hexagonal Laves phase HfAl2 was studied in HSEsol, where its ΔEf equals -0.5 eV atom⁻¹.
rock-salt PbSe (No. 225) was studied in OFR2 (remark: without LO-TO splitting), where its highest optical phonon frequency at Γ equals 49 cm⁻¹. When it is measured, the zone-centre TO phonon is 44 cm⁻¹ (300 K).
hexagonal LiIO3 was studied in B3LYP, where its unit-cell parameter a equals 5.548 angstrom and its unit-cell parameter c equals 5.315 angstrom. Measurements on LiIO3 (P63) find a = 5.481, c = 5.171 Å (α, single crystal).
Within optB86b-vdW, Zn2GeO4 (R-3) is found to have a ΔEf of -1.7 eV atom⁻¹.
wurtz-stannite Cu2MgSiS4 was studied in HSE, where its calculated electronic band gap equals 3.1 eV. In experiments on it, the band gap is 3.2 eV (orthorhombic).
orthorhombic ZnSeO3 (No. 61) was studied in BEEF-vdW, where its volume equals 15 Å3/atom. Experiment gives it a volume of 13.40 Å³/atom (diffraction).
Within GGA-PBE, YAuGe (P63mc) is found to have a ΔEf of -0.9 eV atom⁻¹.
SrAl2O4 (P21) was studied in GGA-PBE, where its unit-cell parameter a equals 5.210 angstrom, its b equals 8.913 angstrom, its unit-cell parameter c equals 8.541 angstrom and its β equals 93.55 degrees. In the lab, SrAl2O4 (P21) shows a = 8.444, b = 8.822, c = 5.16 Å (298 K, powder diffraction, on the paper's own axes).
Within MS2, colquiriite LiCaAlF6 is found to have a modulus of elasticity in shear (isotropic) of 38.4 GPa, a Young's modulus of a randomly oriented polycrystal of 98.2 GPa, a polycrystalline Poisson's ratio ν of 0.278, a single-crystal elastic constant C11 of 123 GPa, a single-crystal elastic constant C12 of 45.2 GPa and a single-crystal elastic constant C13 of 54.0 GPa. Measurements on it find a Young's modulus of 96 GPa.
tetragonal SrMg3SiN4 (No. 88) was studied in GGA-PBE, where its volume equals 13 Å3/atom. In the lab, it shows a volume of 12.40 Å³/atom (293 K, diffraction).
Within GGA-PBE, tetragonal KN3 (No. 140) is found to have an electronic part of the relative permittivity (εel) of 2.47. As measured, it has an electronic permittivity of 2.3.
Within r2SCAN+D4, hexagonal TiMn2 (No. 194) (remark: in its own antiferromagnetic order) is found to have a net magnetic moment μ of 0.0 μB per atom.
Within an optimally tuned hybrid with spin-orbit coupling, cubic Li2ZnGe (No. 216) (on the r2SCAN structure) is found to have a calculated minimum direct energy gap of 0.94 eV.
pyrite-type NiS2 was studied in BEEF-vdW, where its Ni spin magnetic moment ms equals 0.90 μ_B. In the lab, NiS2 (Pa-3) shows an ordered moment of 1.17 μB (for Ni).
Within DFT-LDA, C15 MgCu2 is found to have a unit-cell parameter a of 6.842 angstrom. Measurements on it find a = 7.037 Å (293 K, X-ray diffraction).
Within AM05, GdCd4O(BO3)3 (Cm) is found to have a net magnetic moment μ of 0.4 μB per atom.
Within LAK, orthorhombic PdSe2 is found to have a unit-cell parameter a of 5.858 angstrom, a b of 5.993 angstrom and a unit-cell parameter c of 8.622 angstrom. In the lab, it shows a = 5.72, b = 5.8, c = 7.67 Å (diffraction, on the paper's own axes).
Within rev-vdW-DF2, β-alumina (NaAl11O17) is found to have a unit-cell parameter a of 5.632 angstrom and a unit-cell parameter c of 22.710 angstrom. When NaAl11O17 (P63/mmc) is measured, a = 5.58, c = 22.45 Å (β-alumina).
DyFeO3 orthoferrite was studied in HSEsol (remark: 4f levels left out), where its calculated electronic band gap equals 3.5 eV. Experimentally, DyFeO3 (Pnma) has a band gap of 2.1 eV (nanostructure).
Within PBE0, GdRu2 (P63/mmc) is found to have a unit-cell parameter a of 5.253 angstrom and a unit-cell parameter c of 9.039 angstrom. As measured, it has a = 5.276, c = 8.904 Å (MgZn2 type (C14)).
langbeinite-type Tl2Cd2(SO4)3 was studied in HSEsol, where its calculated electronic band gap equals 6.0 eV.
Within revPBE+D3, AlB2-type UB2 is found to have a unit-cell parameter a of 3.031 angstrom and a unit-cell parameter c of 3.977 angstrom. Measurements on it find a = 3.136, c = 3.988 Å (AlB2 type).
cubic Pt (No. 225) was studied in rev-vdW-DF2, where its longitudinal acoustic velocity (vL) equals 4.00 km/s, its transverse elastic wave velocity equals 1.61 km/s and its θD equals 218 K. Experiment gives it a longitudinal speed of sound of 3.96 km/s (polycrystal, 293 K), a transverse speed of sound of 1730 m/s (293 K) and a Debye temperature of 225 K (average value).
perovskite BaZrS3 (No. 62) was studied in GGA-PBE, where its electronic part of the relative permittivity (εel) equals 9.49.
Within r²SCAN, cubic NaClO3 is found to have a calculated electronic band gap of 6.2 eV.
Within r²SCAN, monoclinic Na3AlF6 (No. 14) is found to have a ΔEf of -3.4 eV atom⁻¹. When it is measured, the formation enthalpy is -758 kcal/mol (298 K).
rock-salt AgF (Fm-3m) was studied in HSE06+D3, where its volume equals 15 Å3/atom. In the lab, it shows a volume of 14.89 Å³/atom (diffraction).
Within r2SCAN0, Cs2AgInCl6 double perovskite is found to have a calculated minimum direct energy gap of 3.67 eV.
khatyrkite (CuAl2) was studied in AM05, where its B0 equals 111 GPa. Experimentally, it has a bulk modulus of 117 GPa (powder, equation of state fit).
fluorite-type LuH2 (No. 225) was studied in BEEF-vdW, where its volume equals 11 Å3/atom. Experiment gives it a volume of 10.62 Å³/atom (diffraction).
Within SCAN, Cr2GeC MAX phase (No. 194) is found to have a modulus of elasticity in shear (isotropic) of 90.3 GPa, a Young's modulus of a randomly oriented polycrystal of 221 GPa, a polycrystalline Poisson's ratio ν of 0.226, a single-crystal elastic constant C11 of 264 GPa, a single-crystal elastic constant C12 of 105 GPa and a single-crystal elastic constant C13 of 64.4 GPa. In experiments on it, the shear modulus is 80 GPa (211 MAX phase), the Young's modulus is 245 GPa and the Poisson's ratio is 0.29 (ultrasound).
Within optB86b-vdW, MgAl2O4 spinel (Fd-3m) is found to have a volume of 10 Å3/atom. Measurements on it find a volume of 9.42 Å³/atom (diffraction).